DFT results

compound & space group & system & lab value & theory & remark & result \\
\hline
3C-silicon carbide & F-43m, cubic & -3% equibiaxial strain in (001), other strain components zero & unstrained SiC (β (cubic, diamond-type), F-43m): band gap = 2.2 eV & DFT (PBE) & - & computed band-gap energy 1.15 eV \\
ordered Mg0.5Cd0.5Te & P4/mmm, tetragonal & uniaxial [001] strain of -1% & - & DFT-LDA & without LO-TO splitting & top zone-centre optical mode 180 cm⁻¹ \\
ordered Cd0.5Zn0.5Cl2 & - & sheet & - & PET-MAD-S 1.6 (machine-learned potential) & - & mean 2D Young's modulus 32.53 N/m \\
Mg-Au compound Mg5Au & R32, rhombohedral & - & - & PET-OMAD-S (machine-learned potential) & - & ΔHf -0.19 eV per atom \\
zinc-blende Si0.5Ge0.5 & F-43m, cubic & - & - & GFN1-xTB (tight binding) & - & Hill-averaged shear modulus GH 39.32 GPa; Hill-averaged Young's modulus 100.7 GPa; elastic stiffness constant C11 114.8 GPa; elastic stiffness constant C12 57.39 GPa; elastic stiffness constant C44 48.57 GPa \\
ordered AlP0.25As0.75 & R3m, rhombohedral & - & - & DFT (PBEsol) & - & electron effective mass m* 0.32 m0 \\
TbCrB4 (terbium chromium boride) & Pbam, orthorhombic & - & - & DFT (PBE) & - & cell length a 5.945 Å; length of lattice vector b 11.49 Å; c lattice constant 3.455 Å \\
indium monoselenide & - & sheet & - & rSCAN & doubtful & mh* (harmonic average over directions) 3.397 m0 \\
InAl2As3 (indium aluminum arsenide) & I-4m2, tetragonal & - & - & DFT-LDA & without LO-TO splitting & top zone-centre optical mode 372 cm⁻¹ \\
chalcopyrite CuInSe2 & I-42d & -0.75% biaxial strain in the (001) plane & - & SevenNet-0 (machine-learned potential) & - & strain energy per atom 0.396 meV per atom; ⟨σ∥⟩ (tension positive) -0.340 GPa \\
Zn2STe & P3m1 & - & - & DFT (PBE) & - & elastic stiffness constant C33 95.76 GPa; elastic stiffness constant C44 16.82 GPa; Poisson's ratio νH in the Hill approximation 0.305; longitudinal sound speed in the polycrystalline material 3.942 km/s; polycrystalline transverse sound velocity 2.087 km/s; θD from the mean sound velocity 236.4 K \\
cubic potassium antimonide & - & at 2 GPa & K3Sb (cubic, Fm-3m): band gap = 1.4 eV (p-type photocathode) & GW (G0W0 from LDA) & - & computed direct gap Eg,dir 2.389 eV \\
orthorhombic barium titanate & - & - & volume = 12.87 Å³/atom (diffraction) & PET-OMAD-S (machine-learned potential) & - & cell volume per atom 12.8 Å^3/atom \\
Sc2BiSbSe4Te2 & - & sheet, biaxial in-plane strain ε = +2% & - & DFT (PBEsol) & - & computed direct gap Eg,dir 1.352 eV \\
AuCu3-type YSn3 & Pm-3m, cubic & - & - & DFT (PBE) & - & mean Fermi velocity ⟨vF⟩ 6.908 10⁵ m/s; Hill-averaged shear modulus GH 14.68 GPa; Hill-averaged Young's modulus 40.31 GPa; elastic stiffness constant C11 62.01 GPa; elastic stiffness constant C12 48.34 GPa; elastic stiffness constant C44 24.33 GPa \\
ZrMoN2 (zirconium molybdenum nitride) & P-6m2, hexagonal & - & - & r2SCAN meta-GGA & - & cell volume per atom 10.9 Å^3/atom \\
Zr-Ta compound Zr3Ta2 & P3m1, trigonal & - & - & DFT (PBEsol) & - & cell volume per atom 20.3 Å^3/atom \\
PdReS4 (palladium rhenium sulfide) & Imma, orthorhombic & - & - & PET-OMat-S (machine-learned potential) & - & K0 38 GPa \\
wurtzite gallium phosphide & - & uniaxial [1-100] strain of +1% & - & PET-OMAD-S (machine-learned potential) & - & strain energy per atom 0.753 meV per atom; uniaxial stress σ (positive in tension) 1.183 GPa \\
Sr2CuO2Br2 & I4/mmm & +0.75% uniaxial strain along [001] & - & PBE+D3(BJ) & - & density of electronic states g(E) within roughly 0.2 eV on either side of the Fermi level 0.127 states/eV per atom; strain energy per atom -0.053 meV per atom \\
FePtPd6 & P4/mmm & - & - & RPBE & - & cell volume per atom 15.4 Å^3/atom \\
InAl3SbAs3 & Cm & - & - & DFT (PBEsol) & - & mass density 4.400 g/cm³; mean nearest-neighbor separation 2.505 Å; cell length a 8.333 Å; length of lattice vector b 8.353 Å; c lattice constant 7.189 Å; cell angle beta (conventional cell) 125.1 deg \\
SiO2 & Cc & - & volume = 14.65 Å³/atom (diffraction) & DFT (PBE) & - & cell volume per atom 15.8 Å^3/atom \\
YGa2InN4 (yttrium gallium indium nitride) & I-4m2, tetragonal & in the YSc2InN4 lattice & - & DFT (PBEsol) & doubtful & density of electronic states g(E) within roughly 0.2 eV on either side of the Fermi level 0.033 states/eV per atom \\